Calculated properties

Q: What does PET-OMAD-S (machine-learned potential) give for WMoN2 in Amm2?
A: The cell volume per atom is 10.0 Å³/atom.

Q: What does PET-OMat-S (machine-learned potential) give for PbGe4SiN8 in C2/m?
A: The cell volume per atom is 10.9 Å³/atom.

Task: estimate the DFT (PBEsol) result for Co2HfSi2 in I4/mmm (at 8 GPa).
Answer: cell volume per atom 12.5 Å³/atom

Task: estimate the DFT (PBEsol) result for BiPtRhCd in No. 216.
Answer: cell volume per atom 18.1 Å³/atom

Experimentally, Rb2PbCl6 (Fm-3m) has a volume of 29.63 Å³/atom (diffraction).
Task: estimate the SCAN result for Rb₂PbCl₆ (rubidium hexachloroplumbate) in No. 225.
Answer: cell volume per atom 29.5 Å³/atom

Q: What does r2SCAN+rVV10 give for Sn₂ZrS₃Se₃ in No. 8?
A: The cell volume per atom is 24.9 Å³/atom.

Q: What does Stillinger-Weber (force field) give for Zn₂SSe in No. 160?
A: The cell volume per atom is 21.4 Å³/atom.

Q: What does DFT (PBEsol) give for Cd2Hg2Se3Te in Pm?
A: The cell volume per atom is 29.9 Å³/atom.

Task: estimate the rigid-ion Morse (force field) result for ZnMg₂O₃ in No. 156 (-0.8% biaxial strain parallel to (0001)).
Answer: cell volume per atom 11.9 Å³/atom

Q: What does rev-vdW-DF2 give for NiBrI in No. 160 (+4.5% biaxial strain parallel to (0001))?
A: The cell volume per atom is 27.0 Å³/atom.

Q: What does DFT (PBEsol) give for GaScN₂ in No. 12?
A: The cell volume per atom is 10.3 Å³/atom.

Task: estimate the MACE-MPA-0 (machine-learned potential) result for Ni₂GeSi in No. 11 (+2.4% biaxial strain parallel to (001)).
Answer: cell volume per atom 13.1 Å³/atom